DFT results

With WC, we obtain for Zn2SSe [F-43m] (remark: doubtful: it includes the strain energy of another functional's geometry) a formation energy of -0.7 eV/atom. Calculations on TaAlBa2O6 [P4/mmm, No. 123] (+1% biaxial strain in the (001) plane) with r2SCAN yield a computed smallest direct gap of 1.603 eV. With HSE06@PBE, we obtain for Nb2O5 [Pmm2, No. 25] (+4.5% biaxial strain in the (001) plane, other dimensions held) a computed smallest direct gap of 3.636 eV. When unstrained Nb2O5 (orthorhombic, Pbam) is measured, the band gap is 3.5 eV. Calculations on AlGaO3 [R3c, No. 161] (-1% biaxial strain in the (0001) plane) with PBE (remark: doubtful) yield a mean in-plane stress, positive in tension of -4.977 GPa. Calculations on Cu2AgSb [P3m1, No. 156] with PET-MAD-S 1.6 (machine-learned potential) yield a lowest optical phonon at the zone centre (negative if imaginary) of 24.86 cm⁻¹. Calculations on WO3 [Cmcm, No. 63] (-2% uniaxial strain along [100]) with PBE (remark: doubtful) yield a computed band gap of 1.5 eV. When unstrained WO3 (monoclinic) is measured, the band gap is 2.6 eV (approximate value). Calculations on Co3Ru3TiTa [P4mm, No. 99] (-3% biaxial strain in the (001) plane) with PET-OMat-S (machine-learned potential) yield a volume of 13 Å³/atom. With HSE06@PBE, we obtain for ordered Sn0.5Ge0.5S0.5Se0.5 [Pm, No. 6] a computed smallest direct gap of 1.386 eV. Calculations on ordered Cs2Na0.5Li0.5SbCl6 [I4/mmm, No. 139] (-2% uniaxial strain along [001]) with PET-OMat-S+D3(BJ) (machine-learned potential) yield an energy relative to the unstrained cell of 1.966 meV/atom and a uniaxial stress, positive in tension of -1.062 GPa. With RPBE, we obtain for ZnHgFeCr [P4mm, No. 99] (at 8 GPa) (remark: not the ground state) a volume of 15 Å³/atom. With PBE, we obtain for Sc5N4P [R-3m] (+1.5% biaxial strain in the (11-20) plane) a computed band gap of 0.0 eV. Calculations on Ni5PtPd2 [Cmmm, No. 65] with MACE-MPA-0 (machine-learned potential) yield a formation energy of 0.0 eV/atom. With PBE+U, we obtain for CoCr3Mg2O8 [C2/m, No. 12] a lattice constant a of 10.24 Å, a lattice constant b of 5.971 Å, a lattice constant c of 5.922 Å and a β of the conventional cell of 125.2 °. Calculations on In2NAs [P-4m2, No. 115] (on the lattice of In2NP) with r2SCAN (remark: doubtful) yield a density of states within about 0.2 eV of the Fermi level of 0.090 states/eV per atom. Calculations on ordered Sb2Se0.5Te2.5 [Cm, No. 8] with PET-MAD-S 1.6 (machine-learned potential) (remark: doubtful: it includes the strain energy of another functional's geometry) yield a formation energy of -0.1 eV/atom. With LDA, we obtain for ordered Mg0.5Zn0.5Se [Cm, No. 8] a hole mass (harmonic mean over directions) of 0.348 m_e. Calculations on ordered AgGaSe1.5Te0.5 [P3m1, No. 156] with HSE06 yield a computed band gap of 0.0 eV. Calculations on HfTiO4 [Pmmm] with PBEsol yield a volume of 11 Å³/atom. Calculations on anti-CdCl2-type Cs2O (-1.5% biaxial strain in the (0001) plane) with revPBE+D3(BJ) yield a hole mass (harmonic mean over directions) of 2.362 m_e, an energy relative to the unstrained cell of 1.532 meV/atom and a mean in-plane stress, positive in tension of -0.507 GPa. With PBE, we obtain for LiK5Se3 [P-62m, No. 189] (at 3 GPa) a volume of 30 Å³/atom. With LDA, we obtain for TaWSe2Te2 [P3m1, No. 156] (at 8 GPa) a density of states within about 0.2 eV of the Fermi level of 0.609 states/eV per atom. Calculations on Zn3STe2 [C222, No. 21] (+2.4% biaxial strain in the (001) plane) with HSE06@PBE yield a computed band gap of 1.9 eV. Calculations on PdCoMn2 [P-6m2, No. 187] with vdW-DF (remark: not the ground state) yield a density of states within about 0.2 eV of the Fermi level of 0.600 states/eV per atom, a mean Fermi velocity of 3.847 10⁵ m/s, a spin polarisation near the Fermi level of -18.22 % and a largest spin moment on one atom of 3.579 μB. Calculations on ordered W0.5Mo0.5O3 [P21/m, No. 11] (+3% uniaxial strain along [001]) with MACE-MPA-0 (machine-learned potential) yield an energy relative to the unstrained cell of 5.511 meV/atom and a uniaxial stress, positive in tension of 4.019 GPa. Calculations on ordered In0.75Al0.25P [R3m, No. 160] (-2% biaxial strain in the (0001) plane) with PET-OMAD-S (machine-learned potential) yield an energy relative to the unstrained cell of 8.828 meV/atom and a mean in-plane stress, positive in tension of -2.979 GPa. With PBE+U, we obtain for Cu16Gd6Mg7 [Fm-3m, No. 225] a volume of 18 Å³/atom. With PBEsol, we obtain for MgO [Fm-3m, No. 225] (+3% biaxial strain in the (001) plane) (remark: without LO-TO splitting) a highest zone-center phonon of 457 cm-1. Measurements on unstrained MgO (rocksalt, Fm-3m) find a highest zone-centre phonon of 401 cm⁻¹ (powder, IR absorption). With PBE, we obtain for Al4PAs3 [R3m] a transverse speed of sound in a polycrystal of 3.546 km/s and an elastic Debye temperature of 413.3 K. With HSE06@PBE, we obtain for a nanosheet of PbSn3O4 (remark: doubtful) an electron affinity of 2.4 eV. Calculations on ordered Mg0.5Hg0.5S0.75Se0.25 [R3m, No. 160] with PBE yield a formation energy of -0.8 eV/atom. With PBE, we obtain for ordered Cd0.5Zn0.5O [R3m, No. 160] (on the lattice of MgZnO2) a mean distance to the nearest neighbour of 1.944 Å and a mean distance from the Cd site to its 4 nearest neighbours of 2.093 Å. Calculations on SnSi2Ge3 [I-4m2, No. 119] with GFN1-xTB (tight binding) yield an energy relative to the C222 order of 13.55 meV/atom.